Computed values

| Compound | Symmetry | Case | lab value | Theory | Result |
|---|---|---|---|---|---|
| C3Mo2SiZr2 | P63mc | - | - | DFT-r2SCAN | lattice constant a 3.206 angstrom; c lattice constant 23.15 angstrom; mass density 7.068 g/cm^3; ⟨d_NN⟩ 2.262 angstrom; shortest Mo–X distance (X in the first shell) 2.164 angstrom; d_max from Mo to its first coordination shell 2.231 angstrom |
| AlAuO6Zr2 | Pmm2 | at 5 GPa | - | DFT-PBEsol | lattice constant a 3.517 angstrom; b lattice parameter 8.976 angstrom; c lattice constant 4.029 angstrom; mass density 6.560 g/cm^3; ⟨d_NN⟩ 1.970 angstrom; ⟨d_NN⟩ (Zr site, 5-fold coordination) 2.029 angstrom |
| S3SeTe2Zn6 | P3m1 | -0.8% biaxial strain in the (0001) plane | - | DFT-PBEsol | lattice constant a 3.954 angstrom; c lattice constant 19.76 angstrom; mass density 5.104 g/cm^3; ⟨d_NN⟩ 2.385 angstrom; shortest Se–X distance (X in the first shell) 2.420 angstrom; d_max from Se to its first coordination shell 2.435 angstrom |
| AgCuS2 | P21/c | -1.2% biaxial strain in the (001) plane | - | DFT-PBE | lattice constant a 5.510 angstrom; b lattice parameter 4.707 angstrom; c lattice constant 6.177 angstrom; mass density 4.978 g/cm^3; ⟨d_NN⟩ 2.323 angstrom; shortest Ag–X distance (X in the first shell) 2.451 angstrom |
| beta-ZrSi | Cmcm | -2.25% biaxial strain in the (010) plane | ZrSi (Cmcm): a = 3.752, b = 9.9, c = 3.749 Å (powder, Debye-Scherrer X-ray diffraction, on the paper's own axes); unstrained ZrSi (FeB type, Pnma): density = 5.65 g/cm³ (x-ray) | DFT-PBE | lattice constant a 3.690 angstrom; b lattice parameter 10.05 angstrom; c lattice constant 3.681 angstrom; mass density 5.804 g/cm^3; ⟨d_NN⟩ 2.558 angstrom; shortest Zr–X distance (X in the first shell) 2.696 angstrom |
| La2FeAlO6 | P4/mmm | at 4 GPa | - | DFT-PBEsol | lattice constant a 3.754 angstrom; c lattice constant 7.562 angstrom; mass density 7.113 g/cm^3; ⟨d_NN⟩ 2.029 angstrom; shortest Al–X distance (X in the first shell) 1.864 angstrom; d_max from Al to its first coordination shell 1.877 angstrom |
| Al12As8PSb3 | Cm | - | - | DFT-PBE | lattice constant a 13.68 angstrom; b lattice parameter 12.39 angstrom; c lattice constant 7.139 angstrom; mass density 3.677 g/cm^3; ⟨d_NN⟩ 2.488 angstrom; ∠(a, c) of the conventional cell 100.1 ° |
| C5Ta4Zr | C2/m | -1.2% biaxial strain in the (001) plane | - | DFT-PBE | lattice constant a 10.47 angstrom; b lattice parameter 3.156 angstrom; c lattice constant 7.862 angstrom; mass density 12.82 g/cm^3; ⟨d_NN⟩ 2.226 angstrom; shortest Zr–X distance (X in the first shell) 2.285 angstrom |
| O6RuSr2Ti | P4/mmm | +1.6% biaxial strain in the (001) plane | - | DFT-PBE | lattice constant a 3.994 angstrom; c lattice constant 7.871 angstrom; mass density 5.556 g/cm^3; ⟨d_NN⟩ 2.134 angstrom; shortest Sr–X distance (X in the first shell) 2.777 angstrom; d_max from Sr to its first coordination shell 2.831 angstrom |
| In2PAs | P-4m2 | - | - | DFT-PBE | lattice constant a 4.293 angstrom; c lattice constant 6.075 angstrom; mass density 4.976 g/cm^3; ⟨d_NN⟩ 2.615 angstrom |
| AlFeO4Zn | Imma | - | - | PBE+U | lattice constant a 5.860 angstrom; b lattice parameter 5.947 angstrom; c lattice constant 8.390 angstrom |
| OsFeNi6 | C2/m | +1.5% biaxial strain in the (001) plane | - | DFT-PBE | lattice constant a 8.170 angstrom; b lattice parameter 3.607 angstrom; c lattice constant 7.015 angstrom; mass density 10.72 g/cm^3; ⟨d_NN⟩ 2.506 angstrom; shortest Os–X distance (X in the first shell) 2.516 angstrom |